Simulation summary

Q: What does WC give for the (110) surface plane of manganese (Fm-3m) (8.7 Å thick) (remark: doubtful)?
A: The density of states within about 0.2 eV of the Fermi energy is 1.499 states/eV per atom.

Q: What does PBEsol give for the (11-20) surface of HfSiC2 (R3m) (9.8 Å film)?
A: The mean nearest-neighbour distance is 1.927 Å, the slab thickness between the outermost nuclei is 8.561 Å and the min. internuclear distance is 1.813 Å.

Task: estimate the r2SCAN+D3(BJ) result for Ta at the Ti position in B2NbTi (Amm2) (sublattice concentration 1/7).
Answer: density of states within about 0.4 eV of the Fermi energy 0.344 states/eV per atom

Task: estimate the r2SCAN+rVV10 result for the (110) surface plane of boron nitride (F-43m) (7.6 Å thick) (remark: doubtful: it includes the strain energy of another functional's geometry).
Answer: surface formation energy 3.3 J/m²

Q: What does PBEsol give for the neutral Nb vacancy (site 2 of 2) in N4Nb3Ta (P-6m2) (periodic cell with 32 atoms)?
A: The density of states within about 0.4 eV of the Fermi energy is 0.285 states/eV per atom.

Task: estimate the LDA result for Ag3In8Ni (P422).
Answer: calculated Eg 0.0 eV

Q: What does PBE give for a two-dimensional crystal of tungsten ditelluride (Pmn21) (1L)?
A: The density of states within about 0.2 eV of the Fermi energy is 0.169 states/eV per atom.

Task: estimate the vdW-DF2 result for neutral antisite Si on the Ta sublattice in C6Si5Ta (P3m1) (periodic cell with 48 atoms).
Answer: density of states within about 0.4 eV of the Fermi energy 0.118 states/eV per atom

Task: estimate the LDA result for the (010) surface plane of AlAs2In2P (Cm) (4.1 Å thick).
Answer: electron affinity χ 3.9 eV

Q: What does r2SCAN give for neutral antisite Mg on the Zn sublattice in MgO3Zn2 (I-4m2) (biaxially strained by -2.4% in the (001) plane, supercell of 30 atoms, pure-element chemical potentials) (remark: doubtful: it includes the strain energy of another functional's geometry)?
A: The formation enthalpy is -2.5 eV.

Q: What does PBE give for the neutral Ge vacancy (site 2 of 5) in Ge5Si2Sn (P3m1) (32-atom simulation cell, with respect to the elemental phases)?
A: The formation enthalpy is 2.3 eV.

Task: estimate the PBEsol result for PdPtTe2 (Pmmm).
Answer: density of states within about 0.4 eV of the Fermi energy 0.229 states/eV per atom

Q: What does PBE give for the (001) surface plane of tetragonal lanthanum dicarbide (I4/mmm) (6.6 Å thick)?
A: The surface formation energy is 0.8 J/m².

Task: estimate the r2SCAN+D3(BJ) result for a sheet of SbAsI6 (R3) (1 layer).
Answer: valence band maximum below the vacuum level 6.2 eV

Q: What does r2SCAN+rVV10 give for In3GaSe4 (P3m1) (remark: doubtful: it includes the strain energy of another functional's geometry)?
A: The ΔEf is -0.6 eV/atom.

Task: estimate the r2SCAN+D3(BJ) result for In at the Sn position in PtSe4Sn (P2/m) (sublattice concentration 1/4).
Answer: substitution energy 0.1 eV

Task: estimate the PBE result for the (11-20) surface plane of H3Li2Rb (P-3m1) (10.0 Å thick) (remark: doubtful: the cells may differ in a second way, such as a distortion that only some of them made, so their differences needn't come from the stated change).
Answer: valence band maximum below the vacuum level 2.9 eV

Task: estimate the vdW-DF2 result for Bi at the Hf position in hafnium ditelluride (P-3m1) (sublattice concentration 1/9) (remark: doubtful: it includes the strain energy of another functional's geometry).
Answer: substitution energy 1.8 eV

Task: estimate the SevenNet-l3i5 (machine-learned potential) result for neutral interstitial O in tantalum pentoxide (Cmmm) (28-atom cell, O-rich growth conditions).
Answer: formation enthalpy 1.0 eV

Task: estimate the PBE result for CsCrCl3 (C2/m) (remark: not the ground state).
Answer: maximum local spin moment 3.782 μ_B
Measurements on CsCrCl3 (phase not stated) find an ordered moment of 3.2 μB (for Cr, neutron diffraction).

Task: estimate the PBEsol result for In2PSb (P-4m2).
Answer: ΔE_mix vs. F-43m InSb and F-43m InP 48.16 meV/atom

Q: What does LDA give for zincblende GeSi?
A: The calculated Eg is 0.5 eV.
As measured, Si0.5Ge0.5 (alloy, amorphous) has an optical gap of 1.45 eV (film, hydrogenated a-Si,Ge:H, about 50 at.% Ge, glow discharge, Tauc plot).

Task: estimate the PBEsol result for Ta at the Th position in As4Sc3Th (Pm-3m) (sublattice concentration 1/4).
Answer: substitution energy 1.2 eV

Q: What does SevenNet-0 (machine-learned potential) give for CoNiPt (P4/nmm) (remark: without LO-TO splitting)?
A: The top zone-centre optical mode is 277 cm⁻¹.

Q: What does PBE give for N at the O position (site 1 of 3) in Al2LuO6Sc (P-3m1) (sublattice concentration 1/18)?
A: The total magnetic moment per cell is 1 μ_B and the maximum local spin moment is 0.420 μ_B.

Q: What does PBE give for the (010) surface plane of NaS4ScY2 (C2/m) (9.7 Å thick)?
A: The mean nearest-neighbour distance is 2.631 Å, the slab thickness between the outermost nuclei is 7.931 Å and the min. internuclear distance is 2.455 Å.

Task: estimate the PBEsol result for neutral antisite Si on the Ge sublattice (next to 2 Si, 5 Ti and 2 Zr) in GeSiTiZr (Pm) (periodic cell with 32 atoms).
Answer: density of states within about 0.4 eV of the Fermi energy 0.415 states/eV per atom

Q: What does HSE06@PBE give for GeO8SiSn2 (Cmm2)?
A: The calculated Eg is 3.3 eV.

Task: estimate the PBE result for the (11-20) surface plane of BiNaSe2 (R3m) (9.8 Å thick).
Answer: valence band maximum below the vacuum level 5.2 eV

Task: estimate the PBE result for the (010) surface plane of Al6NbTa (C2/m) (5.8 Å thick).
Answer: mean nearest-neighbour distance 2.714 Å, slab thickness between the outermost nuclei 3.899 Å and min. internuclear distance 2.679 Å

Q: What does SevenNet-l3i5 (machine-learned potential) give for alpha-cristobalite silica?
A: The average volume per atom is 15 Å3/atom.
Experiment gives it a volume of 14.11 Å³/atom (10 K, diffraction).

Q: What does PBEsol give for a neutral H interstitial in YCoGa5 (P4/mmm) (28-atom cell)?
A: The density of states within about 0.4 eV of the Fermi energy is 0.346 states/eV per atom.